| compound | space group | case | theory | remark | computed band gap [eV] | measured |
|---|---|---|---|---|---|---|
| PbBr2 | - | two-dimensional (2D) nanosheet | PBE0@PBE | - | 4.33 | - |
| TiSnSe4 | I-4m2 | - | DFT-PBE | doubtful: the gap is so narrow that the bands may be crossed or inverted | 0.10 | - |
| TaWMo2N2 | P21/m | - | DFT-PBE | - | 0.00 | - |
| Mn3SnO | P-4m2 | - | DFT-HSE06 | - | 0.00 | - |
| CsNC | Amm2 | - | HSE03 | - | 5.53 | - |
| MnCl2 | C2/m | -3% biaxial strain in the (001) plane | DFT-PBEsol | - | 1.50 | - |
| Cs2ZrI6 | Fm-3m | +1.6% biaxial strain in the (001) plane | PBE0@PBE | - | 3.66 | - |
| Ta2Nb2CN3 | P-6m2 | +0.8% biaxial strain in the (0001) plane | SCAN | - | 0.00 | - |
| PtCu | Cmmm | - | DFT-PBEsol | - | 0.00 | - |
| Cd2ZnSeTe2 | P3m1 | - | DFT-HSE06 | - | 1.25 | - |
| WMoSe4 | P-6m2 | +2% biaxial strain in the (0001) plane | GW (G₀W₀@PBE) | doubtful: the step to a band edge, which was taken from another method's bands, may not hold here | 0.86 | Mo0.5W0.5Se2 (monolayer, P63/mmc): optical gap 1.57 eV (monolayer, 300 K, photoluminescence) |
| ScAlN2 | I41/amd | - | DFT (LDA) | - | 0.77 | - |
| Mo2GaC MAX phase | P63/mmc | +2.4% biaxial strain in the (0001) plane, other dimensions held | DFT-r2SCAN | - | 0.00 | unstrained Mo2GaC (MAX phase, P63/mmc): band gap 0 eV (a metal, no gap) |
| CdI2-type FeBr2 | P-3m1 | - | HSEsol | doubtful: the run may have ended in a false, metastable or unconverged electronic or spin state | 0.00 | - |
| α-LaB3O6 | - | -1.2% biaxial strain in the (001) plane | DFT-PBEsol | - | 5.08 | - |
| GaBP2 | R3m | - | DFT-PBEsol | - | 0.29 | - |